Simulation summary

LaFeSi3 (I4mm), neutral Fe self-interstitial (Fe_i), 25 atoms per supercell by LDA (remark: doubtful: the average over energy may be far from the value at the Fermi level itself, and can even change the other way) => density of states within about 0.4 eV of the Fermi level 0.509 states/eV per atom
Sr2Pt4Zn3In (P-4m2), neutral Sr antisite on the Pt site (Sr_Pt) (site 1 of 3), supercell size: 30 atoms, reference: pure elements by optB88-vdW (remark: doubtful: it includes the strain energy of another functional's geometry) => defect formation energy 2.27 eV
Sc2Ni5Cu5 (Pmmm), La substituting for Sc (next to 10 Cu and 8 Ni), 1 in 4 by PBEsol => substitution energy -0.16 eV
IrPt2 (P-3m1), (10-10) surface, 16.7 Å film by LDA (remark: doubtful: it includes the strain energy of another functional's geometry) => surface energy 2.50 J/m²
spinel CuInSnS4 (Imma), Te on the S site (Te_S) (next to 1 Cu, 2 In and 1 Sn), 1 out of 16 by r²SCAN => lattice constant a 7.500 Å, lattice constant b 7.541 Å, lattice constant c 10.57 Å, mean distance from the doped site to its 4 nearest neighbours 2.757 Å, change in volume per atom 2.563 %
RhNi4(110) slab (I4/m), thickness t = 11.9 Å by LDA (remark: doubtful: it includes the strain energy of another functional's geometry) => surface energy 3.32 J/m²
TaMo3S6Se2 (P-6m2), Cl substituting for S (site 3 of 3), 1 in 18 by r2SCAN+D3(BJ) => substitution energy 0.95 eV
YbCu4Al8 (Immm), neutral missing Al atom (v_Al) (14-fold site), 26 atoms per supercell by r²SCAN => mean outward shift of the defect site's first shell of neighbours -0.020 Å, largest shift of a host atom 0.077 Å
L12 TaIr3(311) slab, thickness t = 7.0 Å by MACE-MPA-0 (machine-learned potential) => surface energy 3.09 J/m²
TiAu2Al(110) slab (Fm-3m), thickness t = 11.3 Å by r²SCAN => work function 4.64 eV
PbCd3SSe3 (Pmm2), neutral Se antisite on the Pb site (Se_Pb), 32 atoms per supercell by r²SCAN => mean outward shift of the defect site's first shell of neighbours -0.023 Å, largest shift of a host atom 0.787 Å
Hf3Co7Ni2 (C2/m), neutral Co antisite on the Hf site (Co_Hf) (20-fold site), supercell size: 36 atoms, reference: pure elements by MACE-MPA-0 (machine-learned potential) => defect formation energy 3.14 eV
Cs2VOF5(100) slab (I4mm), thickness t = 9.3 Å by HSE06 => electron affinity 4.45 eV
rock-salt InP by TPSS => density of states within about 0.4 eV of the Fermi level 0.446 states/eV per atom
YbOBr (P4/nmm) by SevenNet-l3i5+D3(BJ) (machine-learned potential) => volume 19.1 Å³ per atom [experiment: volume = 19.84 Å³/atom (diffraction)]
VNi6In (P4/mmm), neutral N interstitial (N_i), supercell size: 32 atoms, reference: pure elements by MS-PBEl (remark: doubtful: it includes the strain energy of another functional's geometry) => defect formation energy 0.99 eV
Ti3TaRu2 (P4/mmm) by r²SCAN => lattice constant a 3.073 Å, lattice constant c 9.792 Å
Ag4InBi (F-43m), Pb on the In site (Pb_In), 1 out of 4 by mBEEF (remark: doubtful) => substitution energy -0.19 eV
Hf2Pt9Sb (P4/mmm), neutral missing Pt atom (v_Pt) (site 2 of 4), 24 atoms per supercell by WC => density of states within about 0.4 eV of the Fermi level 0.427 states/eV per atom
BaCa2Sn(001) slab (Cmcm), thickness t = 4.5 Å by HSE03+SOC => work function 2.38 eV
Zr2MoFe3 (R-3m), Hf on the Zr site (Hf_Zr), 1 out of 12 by r²SCAN => density of states within about 0.4 eV of the Fermi level 0.707 states/eV per atom, net spin moment of the cell 0.032 μB, largest spin moment on one atom 2.517 μB
Ni4Cu3 (I4/mmm) by optB88-vdW => density of states within about 0.2 eV of the Fermi level 1.182 states/eV per atom, spin polarisation near the Fermi level -65.03 %, largest spin moment on one atom 0.452 μB
Cs2ReFBr5 (I4mm) by r²SCAN (remark: not the ground state; doubtful) => hole mass (harmonic mean over directions) 2.971 m_e
BaSr2TeS2 (Cc) by PBEsol => volume 31.5 Å³ per atom
CuCoSnS4 (Imma), Sb on the Co site (Sb_Co), 1 out of 4 by PBEsol (remark: doubtful) => substitution energy 1.15 eV
LaNbPO(100) slab (P4/nmm), thickness t = 8.0 Å by HSE06 => theoretical band gap 0.00 eV
Ag4Hg2SiGeSe4Te4 (C2) by PBEsol => energy of formation -0.12 eV per atom
MnCr3Al4B4 (Cm) by TM => density of states within about 0.4 eV of the Fermi level 0.567 states/eV per atom
Y2PTe (R-3m), neutral missing Te atom (v_Te), 28 atoms per supercell by PBEsol => density of states within about 0.4 eV of the Fermi level 0.408 states/eV per atom
ZrI2, neutral missing Zr atom (v_Zr) in a sheet, 36 atoms per supercell by LDA (remark: doubtful) => work function 4.06 eV
KAs2(010) slab (C2/m), thickness t = 10.9 Å by r2SCAN+D3(BJ)-ATM (remark: doubtful: it includes the strain energy of another functional's geometry) => surface energy 0.50 J/m²
Ir2CuZn5 (I4/mmm), neutral missing Zn atom (v_Zn) (next to 4 Ir and 8 Zn), 32 atoms per supercell by vdW-DF-C09 => density of states within about 0.4 eV of the Fermi level 0.333 states/eV per atom